Computed values

MoNi4 (I4/m), +2% biaxial strain in the (110) plane | DFT-r2SCAN | V/N 11.6 Å3/atom [experimental value: unstrained MoNi4 (I4/m): volume 11.66 Å³/atom (diffraction)]
AlBNSb (P3m1), at 6 GPa | rev-vdW-DF2 | V/N 14.1 Å3/atom
Sb4N6Se (Pnnm) | SevenNet-l3i5 (machine-learned potential) (remark: doubtful: it relaxed to a cell whose proportions differ from the given one's by over 8%) | V/N 22.6 Å3/atom
FeMn (Cmme) | DFT-PBEsol | V/N 10.7 Å3/atom